{"compound": "YRhPtSi2", "space_group": "I-4m2", "method": "r2SCAN", "volume per atom [A^3/atom]": 16.5}
{"compound": "Cs3AcSc2Te6", "space_group": "C2/m", "method": "r²SCAN+rVV10", "volume per atom [A^3/atom]": 38.9}
{"compound": "BaPdZnIn", "space_group": "R3m", "method": "r2SCAN", "volume per atom [A^3/atom]": 26.9}
{"compound": "Ca2AgIn5", "space_group": "Cmcm", "method": "r2SCAN", "volume per atom [A^3/atom]": 26.6}
{"compound": "RbCr2F12", "space_group": "P1", "method": "r²SCAN+U+rVV10", "volume per atom [A^3/atom]": 13.3}
{"compound": "ZnAlMoO4", "space_group": "Cmcm", "method": "r²SCAN+U", "volume per atom [A^3/atom]": 11.3}
{"compound": "C2H5F6N2Sb", "space_group": "P21/c", "method": "r²SCAN+rVV10", "volume per atom [A^3/atom]": 10.6, "measured": "volume = 11.39 Å³/atom (143 K, diffraction)"}
{"compound": "BaNd2FeS5", "space_group": "I4/mcm", "method": "r2SCAN", "volume per atom [A^3/atom]": 23.3}
{"compound": "Ni14IrSn", "space_group": "Amm2", "method": "r2SCAN", "volume per atom [A^3/atom]": 11.4}
{"compound": "In2PaNbO8", "space_group": "Cmmm", "method": "r2SCAN", "volume per atom [A^3/atom]": 13.2}
{"compound": "MnAu4Al", "space_group": "C2/m", "method": "r2SCAN", "volume per atom [A^3/atom]": 16.6}
{"compound": "Ta2Mn3Os", "space_group": "R-3m", "method": "r2SCAN", "volume per atom [A^3/atom]": 14.4}
{"compound": "Hf4AlC2N", "space_group": "P63/mmc", "method": "r2SCAN", "volume per atom [A^3/atom]": 14.2}
{"compound": "GdPdAl", "space_group": "Pnma", "method": "r2SCAN", "volume per atom [A^3/atom]": 20.2}
{"compound": "ZnCo3Fe8O16", "space_group": "P-4m2", "method": "r²SCAN+U", "volume per atom [A^3/atom]": 10.8}
{"compound": "LiCu(SO4)(OH)", "space_group": "P21/m", "method": "r2SCAN", "volume per atom [A^3/atom]": 11.1}